DFT results

a (010)-oriented TiWO4 surface [Cmmm] (3.4 Å thin film) was studied in PET-OMAD-S (machine-learned potential), where its surface energy equals 1.22 J/m2.
a (010)-oriented NiPtSi2 surface [Pmc21] (17.3 Å thin film) was studied in PBEsol, where its calculated band gap equals 0.00 eV.
A (11-20) slab of niccolite (nickel arsenide) (5.5 Å thin film) was studied in revPBE+SOC, where its density of states within about 0.4 eV of the Fermi level equals 0.664 states/eV per atom.
Neutral V_N (site 5 of 8) in ordered Si2.5Ge0.5N4 [Pm] (calculated in a cell of 28 atoms) was studied in LDA (remark: doubtful), where its net spin moment of the cell equals 0.167 μB and its largest spin moment on one atom equals 0.056 μB.
Ag3AsO4 [P-43n] was studied in PBEsol, where its volume equals 14.1 Å³/atom. Experimentally, it has a volume of 14.31 Å³/atom (diffraction).
Zr_La in AuLa [Cmcm] (site fraction 1/12) was studied in vdW-DF-C09, where its density of states within about 0.4 eV of the Fermi level equals 0.871 states/eV per atom.
P_S (site 1 of 6) in HgCd5S6 [P3m1] (site fraction 1/18) was studied in LDA (remark: doubtful: it includes the strain energy of another functional's geometry), where its substitution energy equals 2.47 eV.
Within PBEsol, neutral Ge_Se in a sheet of ordered GeS0.5Se0.5 (calculated in a cell of 32 atoms) (remark: doubtful: the k-mesh, or the interpolation on it, may be too coarse) is found to have a work function of 4.49 eV.
Within PET-OMat-S+D3(BJ) (machine-learned potential), γ-Ge3N4 [Fd-3m] is found to have an energy of formation of -0.15 eV/atom. In the lab, Ge3N4 (phase not stated) shows a formation enthalpy of -0.0933 eV/atom.
a (010)-oriented ordered RuP0.5As0.5 surface [Pmc21] (13.0 Å thin film) was studied in MACE-MPA-0 (machine-learned potential), where its surface energy equals 1.76 J/m2.
a (11-20)-oriented ordered Mg0.5Zn0.5O surface [P3m1] (6.6 Å thin film) was studied in HSE06, where its electron affinity equals 3.15 eV.
In3P2Sb [P3m1] was studied in PET-OMAD-S (machine-learned potential), where its bulk modulus equals 54 GPa.
Within SevenNet-l3i5 (machine-learned potential), a neutral Al vacancy (12-fold site) in La3Al11 [C2/m] (28-atom cell, La-rich) is found to have a defect formation energy of 0.29 eV.
A (110) film of indium phosphide (thickness t ≈ 13 Å) was studied in WC, where its calculated smallest direct gap equals 0.946 eV.
a (110)-oriented indium nitride surface [F-43m] (12.5 Å thin film) was studied in r²SCAN, where its surface energy equals 1.53 J/m2.
Within HSE06@PBE, silver tetrafluoroaurate [I4/mcm] (remark: doubtful) is found to have a calculated widest gap near the Fermi level of 2.764 eV.